First-principles data

Task: estimate the DFT-r2SCAN result for VCoCuAl4 (P4/mmm).
Answer: V/N 14.0 Å³ per atom

Q: What does DFT-PBE give for CsFeNbO4 (I-4)?
A: The computed E_gap is 0.00 eV.

Q: What does r2SCAN+rVV10 give for Ag₅Au₃Hg₄P₈ (P2/m, monoclinic)?
A: The crystallographic density Dx is 8.54 g/cm^3, the E_hull (compound itself excluded from the hull) is 22 meV/atom and the E_coh per atom is 2.99 eV atom⁻¹.

Task: estimate the DFT-r2SCAN result for BaRh₂Si₂ (I4/mmm, tetragonal).
Answer: magnetic moment per atom 0.00 Bohr magnetons per atom

Task: estimate the DFT-r2SCAN result for Li₂MoO₄ (Pmn2₁, orthorhombic) (NSP calculation).
Answer: computed minimum direct band gap 4.90 eV

Q: What does DFT-r2SCAN give for Fe₂AlB₂ MAB phase?
A: The maximum on-site magnetic moment is 1.56 μB, the spontaneous magnetization is 0.77 T, the absolute spin polarisation at the Fermi level is 77 % and the energy by which FM order is favored over the best competing order is 15 meV per magnetic atom.
Experimentally, it has an ordered moment of 1 μB (orthorhombic AlFe2B2 type, powder, for Fe, magnetometry) and a saturation moment per atom of 0.5 μB (orthorhombic AlFe2B2 type, powder, SQUID magnetometry).

Q: What does DFT-r2SCAN give for EuSn(BO₃)₂ (R-3, rhombohedral)?
A: The crystallographic density Dx is 5.41 g/cm^3, the E_hull (compound itself excluded from the hull) is 26 meV/atom, the E_coh per atom is 6.07 eV atom⁻¹ and the density of states at the Fermi level is 0.17 per eV per atom.

Q: What does DFT-PBE give for Cr₂N (Pnnm, orthorhombic)?
A: The modulus of elasticity in shear is 130 GPa and the Young's modulus (Y) is 325 GPa.
Experiment gives Cr2N (hexagonal, P-31m) a Young's modulus of 313.8 GPa.

Task: estimate the r2SCAN+U result for SrCrO₃ (Pm-3m, cubic).
Answer: formation energy -2.63 eV atom⁻¹

Q: What does DFT-r2SCAN give for V₂F₅ (C2/c, monoclinic)?
A: The magnetic moment per atom is 0.71 Bohr magnetons per atom.

Task: estimate the DFT-r2SCAN result for KNaMgO₂ (C2/c, monoclinic).
Answer: formation energy -1.94 eV atom⁻¹

Q: What does DFT-r2SCAN give for CaLaCoO₄ (P4/nmm, tetragonal) (NSP calculation)?
A: The formation energy is -2.71 eV atom⁻¹.

Task: estimate the r2SCAN+rVV10 result for Mn4F13 (P1).
Answer: V/N 12.4 Å³ per atom

Q: What does DFT-r2SCAN give for KRhTlH7 (Cm)?
A: The computed E_gap is 2.76 eV.

Q: What does DFT-PBEsol give for YPdO2 (R-3m)?
A: The crystallographic density Dx is 6.11 g/cm^3 and the density of states at the Fermi level is 0.27 per eV per atom.

Q: What does r2SCAN+U+rVV10 give for Rb₂LiMnCl₆ (I4/mmm, tetragonal)?
A: The maximum on-site magnetic moment is 3.79 μB, the spontaneous magnetization is 0.19 T and the energy by which FM order is favored over the best competing order is 8 meV per magnetic atom.